{"compound": "tantalum nitride", "space_group": "P63/mmc", "method": "PBE", "atomic volume [Å3/atom]": 11, "experimental value": "volume 9.89 Å³/atom (diffraction)"}
{"compound": "CsCl-type ZnY", "system": "under biaxial strain of -2% in the (001) plane", "method": "PBE", "atomic volume [Å3/atom]": 22, "experimental value": "unstrained ZnY (Pm-3m): volume 22.56 Å³/atom (diffraction)"}
{"compound": "indium phosphide", "system": "under biaxial strain of +0.75% in the (111) plane", "method": "MACE-MPA-0 (machine-learned potential)", "atomic volume [Å3/atom]": 27, "experimental value": "unstrained InP (F-43m): volume 25.03 Å³/atom (diffraction)"}
{"compound": "InBN2", "space_group": "P-4m2", "system": "under biaxial strain of +0.5% in the (001) plane", "method": "PBEsol", "atomic volume [Å3/atom]": 10}
{"compound": "L12 LaSn3", "space_group": "Pm-3m", "method": "PBE", "atomic volume [Å3/atom]": 28, "experimental value": "volume 27.34 Å³/atom (diffraction)"}
{"compound": "face-centered cubic hafnium", "method": "optB88-vdW", "atomic volume [Å3/atom]": 22, "experimental value": "Hf (P63/mmc): volume 22.35 Å³/atom (diffraction)"}
{"compound": "Si2P2O", "space_group": "Cmc21", "method": "PET-OMAD-S (machine-learned potential)", "atomic volume [Å3/atom]": 18}
{"compound": "rock-salt strontium sulfide", "space_group": "Fm-3m", "system": "under 4 GPa pressure", "method": "CHGNet 0.3.0 (machine-learned potential)", "atomic volume [Å3/atom]": 26, "experimental value": "SrS (Fm-3m) at ambient pressure: volume 27.27 Å³/atom (diffraction)"}
{"compound": "half-Heusler NiMgSb", "method": "LDA", "atomic volume [Å3/atom]": 18}
{"compound": "γ-molybdenum monocarbide", "method": "PET-OMat-S (machine-learned potential)", "atomic volume [Å3/atom]": 10}
{"compound": "TiSnHfN3", "space_group": "I4mm", "method": "r2SCAN", "atomic volume [Å3/atom]": 12}
{"compound": "rock-salt barium sulfide", "system": "under biaxial strain of -2.4% in the (110) plane", "method": "vdW-DF-cx", "atomic volume [Å3/atom]": 31, "experimental value": "unstrained BaS (Fm-3m): volume 32.58 Å³/atom (diffraction)"}
{"compound": "wurtzite cadmium selenide", "space_group": "P63mc", "method": "PBE", "atomic volume [Å3/atom]": 30, "experimental value": "volume 28.05 Å³/atom (diffraction)"}
{"compound": "β-molybdenum monoboride", "space_group": "Cmcm", "method": "RPBE", "atomic volume [Å3/atom]": 11, "experimental value": "MoB (I41/amd): volume 10.23 Å³/atom (diffraction)"}
{"compound": "cadmium telluride", "method": "r2SCAN", "atomic volume [Å3/atom]": 35, "experimental value": "volume 34.01 Å³/atom (diffraction)"}
{"compound": "NbSiAs", "space_group": "P4/nmm", "system": "under biaxial strain of -2% in the (001) plane", "method": "r2SCAN", "atomic volume [Å3/atom]": 16, "experimental value": "unstrained NbSiAs (P4/nmm): volume 16.04 Å³/atom (diffraction)"}